First-principles data

Tl<sub>2</sub>S [#157] by r2SCAN => bulk modulus B 15 GPa
CdF<sub>2</sub>·H<sub>2</sub>O [#4] by r2SCAN+rVV10 => bulk modulus B 58 GPa
Sb<sub>3</sub>SeS<sub>3</sub> [#2] by r2SCAN+D4 => bulk modulus B 14 GPa
Co2PdTe6 [P-31m] by r2SCAN+rVV10 => bulk modulus B 58 GPa
Y<sub>4</sub>AlN<sub>3</sub> [#194] by r2SCAN+rVV10 => bulk modulus B 122 GPa
fcc Ir [Fm-3m] by PBEsol => bulk modulus B 388 GPa; vs experiment: bulk modulus 370 GPa (polycrystal, 298 K)
HgMoO<sub>4</sub> [#15] by r2SCAN+D4 => bulk modulus B 78 GPa
Mn<sub>5</sub>Sc<sub>3</sub>Ti<sub>4</sub>O<sub>16</sub> [#10] by r2SCAN => bulk modulus B 160 GPa
Hf<sub>5</sub>Au<sub>10</sub>Zn<sub>3</sub>In<sub>2</sub> [#139] by r2SCAN => bulk modulus B 150 GPa
Ir<sub>4</sub>Si<sub>5</sub> [#11] by r2SCAN => bulk modulus B 218 GPa
δ′-NbN by r2SCAN => bulk modulus B 334 GPa; vs experiment: NbN (hexagonal epsilon, P63/mmc): bulk modulus 373 GPa (ceramic, 300 K, ultrasonic measurements)
Hf<sub>10</sub>Ga<sub>3</sub>Sn<sub>2</sub>C<sub>6</sub> [#187] by r2SCAN => bulk modulus B 150 GPa
Ni<sub>7</sub>CuGeSi<sub>3</sub> [#6] by r2SCAN => bulk modulus B 201 GPa
Co<sub>3</sub>RuPd<sub>2</sub> [#160] by r2SCAN => bulk modulus B 209 GPa
NaNb<sub>4</sub>C<sub>3</sub>S<sub>2</sub> [#164] by r2SCAN => bulk modulus B 167 GPa
Ca<sub>4</sub>WSb<sub>4</sub>O<sub>13</sub> [#83] by r2SCAN+rVV10 => bulk modulus B 50 GPa